Formula & Space group & Case & Theory & Remark & Result & measured \\
\hline
Ga5FeNi4 & P4/mmm & - & DFT-r2SCAN & - & volume per atom 11.9 A^3/atom & - \\
ZrCo7 & Fm-3m & - & PET-OMat-S (machine-learned potential) & - & softest optical mode frequency at q = 0 (negative if unstable) 53.26 cm-1 & - \\
SiBi4Se7 & P-3m1 & - & BEEF-vdW & - & computed band-gap energy 0.60 eV & - \\
GaInSc3N5 & Imm2 & - & DFT-r2SCAN & - & hole conductivity effective mass (directional harmonic mean) 0.512 mₑ & - \\
HfO2 (hafnium oxide) & P4_2/nmc & -0.8% uniaxial strain along [110] & GLLB-SC & doubtful & hole conductivity effective mass (directional harmonic mean) 1.578 mₑ & - \\
InZr2Se4 & P2/m & - & MGGAC & - & density of electronic states g(E) within roughly 0.2 eV on either side of the Fermi level 0.384 states/eV per atom & - \\
Ga4CdSb4S & R3m & +2.4% uniaxial strain along [11-20] & DFT-HSE06 & - & a 4.317 Å; c lattice constant 52.42 Å; crystal density 5.281 g/cm^3; average nearest-neighbour interatomic distance 2.580 Å; shortest Ga–neighbor distance in the first coordination shell 2.319 Å; longest Ga bond length in the first coordination shell 2.667 Å & - \\
PbCd2SeTe2 & Cm & - & DFT-PBEsol & - & computed band-gap energy 1.17 eV & - \\
C8H8N4O2 & P2_1/c & at 0.5 GPa & rVV10 & - & volume per atom 8.5 A^3/atom & C8H8N4O2 (P21/c) at ambient pressure: volume = 8.95 Å³/atom (100 K, diffraction) \\
Au2Pt7 & P-31m & on the lattice of Ru2Pt7 & AM05 & - & density of electronic states g(E) within roughly 0.2 eV on either side of the Fermi level 1.244 states/eV per atom & - \\
C4H16Cl6N2Pt & Immm & -2.4% uniaxial strain along [100], other dimensions held & r2SCAN+D3(BJ) & - & energy relative to the unstrained structure 0.580 meV per atom; uniaxial stress (+ tensile, − compressive) -0.635 GPa & - \\
Al8Ge & I4/mmm & - & DFT-r2SCAN & - & heat of formation 0.07 eV atom⁻¹ & - \\
Se (selenium) & Cmcm & - & HSE06+D3 & - & computed E_g^dir 1.633 eV; median of the optical transition energies 3.509 eV & Se (P3221): smallest direct gap = 1.95 eV (at an unstated temperature) \\
C4H3As3 & Pc & - & r2SCAN+D4 & - & CBM effective mass 2.04 mₑ & - \\
GaRhZr & P-6m2 & - & r2SCAN+SOC & - & heat of formation -0.80 eV atom⁻¹ & - \\
BaPt2Ge & P63/mmc & - & DFT-HSE06 & - & computed band-gap energy 0.00 eV & - \\